First-principles data

crystal; symmetry; system; method; volume [Å³ per atom]; lab value
orthorhombic Y2AgNiO5; Immm, #71; -; r2SCAN+U; 14; -
orthorhombic Mg2IrO4; Pna21, #33; -; r²SCAN; 11; -
orthorhombic TiGa2Sn2; Immm, #71; -; r²SCAN; 21; -
monoclinic Rb7K2Pt2C4I5; C2/m, #12; -; r2SCAN+rVV10; 37; -
rhombohedral CuCoF3; R-3c, #167; -; r2SCAN+U; 12; -
LaMnNi2; R-3m; -; r²SCAN; 18; -
orthorhombic Mg3SiPN5; P212121, #19; -; r2SCAN+rVV10; 11; -
tetragonal TiMoCo2Si2; I-42d, #122; -; r2SCAN+rVV10; 14; -
cubic Lu3InC; Pm-3m, #221; -; PBEsol; 21; -
rhombohedral Lu3RhO6; R-3, #148; -; r2SCAN+rVV10; 13; -
trigonal MoMn3AlAs4; P3m1, #156; -; r2SCAN+rVV10; 19; -
monoclinic HgIn2Te3I2; C2, #5; -; r2SCAN+rVV10; 38; -
orthorhombic La2ScN3; Pmmn, #59; -; r²SCAN; 16; -
monoclinic SrB2O3(OH)2; P2/c, #13; -; r2SCAN+rVV10; 9; -
monoclinic NbPdS3; C2/c, #15; -; r2SCAN+rVV10; 19; -
tetragonal Ba2CuSe3; P4/nmm, #129; -; r²SCAN; 29; -
CuHgF8; P-1; -; r²SCAN; 13; -
trigonal Sn2Si; P-3m1, #164; -; r²SCAN; 30; -
CuV2S4; P-3m1; no spin; r²SCAN; 17; -
orthorhombic Ag2GeO3; Cmc21, #36; -; r²SCAN; 14; -
tetragonal Ca11Sb10; I4/mmm, #139; spin-restricted; r2SCAN+rVV10; 29; -
tetragonal Pd8Pb; I4/mmm, #139; -; r²SCAN; 16; -
monoclinic Fe5B12N12S5; C2/m, #12; -; r²SCAN; 13; -
hexagonal TaCo3; P63/mmc, #194; -; r²SCAN; 12; TaCo3 (Pm-3m): volume = 12.36 Å³/atom (diffraction)
trigonal HgGa2S2; P-3m1, #164; -; r2SCAN+rVV10; 22; -
tetragonal TaNbOs6C2; P4/mmm, #123; -; r²SCAN; 13; -
rhombohedral PtInS4; R-3m, #166; -; r2SCAN+rVV10; 20; -
rhombohedral Sr3Tc4O12; R-3m, #166; -; r²SCAN; 13; -
monoclinic AuAl3S5; P21/m, #11; spin-restricted; r2SCAN+rVV10; 19; -
orthorhombic LaFe2SiC; Cmcm, #63; -; r²SCAN; 15; -
monoclinic Sr3LaScN4; Cm, #8; -; r²SCAN; 19; -
Au2Ir2Te5; P21/m; -; r2SCAN+rVV10; 24; -